DFT results

r2SCAN+rVV10 gives W3MoS4Te4 in Cm a cell volume per atom of 22.7 Å^3/atom.
DFT-r2SCAN predicts that Zr2CdAu in P21/m has a cell volume per atom of 20.9 Å^3/atom.
DFT-r2SCAN gives Rb2MgSnTe4 in I-42m a cell volume per atom of 37.1 Å^3/atom.
r2SCAN+D3(BJ)-ATM gives ordered SrIn<sub>1.5</sub>Ga<sub>0.5</sub>O<sub>4</sub> in R-3m a cell volume per atom of 14.4 Å^3/atom.
r2SCAN+D3(BJ) gives NbSe<sub>3</sub> in P2<sub>1</sub>/m a cell volume per atom of 21.2 Å^3/atom.
MACE-MPA-0 (machine-learned potential) predicts that La<sub>3</sub>LuO<sub>6</sub> in Cm has a cell volume per atom of 15.8 Å^3/atom.
r2SCAN+rVV10 predicts that Cr<sub>5</sub>V in Cmmm has a cell volume per atom of 11.5 Å^3/atom.
DFT-r2SCAN gives Ge<sub>2</sub>MgPdSr in I-4m2 a cell volume per atom of 20.8 Å^3/atom.
DFT-PBEsol predicts that Ga4AlIn3As6Sb2 in Cm has a cell volume per atom of 26.2 Å^3/atom.
DFT-HSE06 gives Cd5SSe2Te2 in Cm a cell volume per atom of 30.6 Å^3/atom.
DFT-r2SCAN gives ordered Mg<sub>0.5</sub>Cd<sub>0.5</sub>S<sub>0.5</sub>Se<sub>0.5</sub> in Cm a cell volume per atom of 25.7 Å^3/atom.
PET-OMAD-S (machine-learned potential) predicts that Bi<sub>2</sub>CaSn<sub>2</sub> in R-3m has a cell volume per atom of 31.5 Å^3/atom.
BEEF-vdW predicts that AuCs<sub>3</sub>Rb<sub>2</sub>Sb<sub>2</sub> in R-3m has a cell volume per atom of 46.7 Å^3/atom.
DFT-r2SCAN gives PtNi2Cu5 in I4/mmm a cell volume per atom of 11.7 Å^3/atom.
PET-MAD-S 1.6 (machine-learned potential) gives Cu<sub>2</sub>GaGeLa in P4/nmm a cell volume per atom of 17.9 Å^3/atom.
DFT-r2SCAN gives Ir<sub>2</sub>NiSi<sub>2</sub> in C2/m a cell volume per atom of 13.4 Å^3/atom.
DFT-PBEsol gives Rb2Al2SeS3 in P1 a cell volume per atom of 28.6 Å^3/atom.
PET-MAD-S 1.6 (machine-learned potential) gives tetragonal BW a cell volume per atom of 10.3 Å^3/atom. When BW (I41/amd) is measured, the volume is 10.27 Å³/atom (diffraction).
DFT-r2SCAN predicts that AuHf<sub>4</sub>Ir in P4/mmm has a cell volume per atom of 19.5 Å^3/atom.
DFT-r2SCAN gives Ge<sub>2</sub>NbTaY in F222 a cell volume per atom of 19.4 Å^3/atom.
r2SCAN+D3(BJ) gives Ag<sub>2</sub>Ca<sub>3</sub>Zn<sub>7</sub> in R-3m a cell volume per atom of 18.5 Å^3/atom.
r2SCAN+D3(BJ) predicts that F<sub>6</sub>GeK<sub>2</sub> in P-3m1 has a cell volume per atom of 13.7 Å^3/atom. As measured, it has a volume of 14.13 Å³/atom (diffraction).
DFT-PBEsol gives Ga<sub>2</sub>InLa<sub>3</sub>Pt<sub>3</sub> in Amm2 a cell volume per atom of 21.7 Å^3/atom.
HSEsol gives BiLa<sub>2</sub>SbZr<sub>2</sub> in Fmm2 a cell volume per atom of 27.8 Å^3/atom.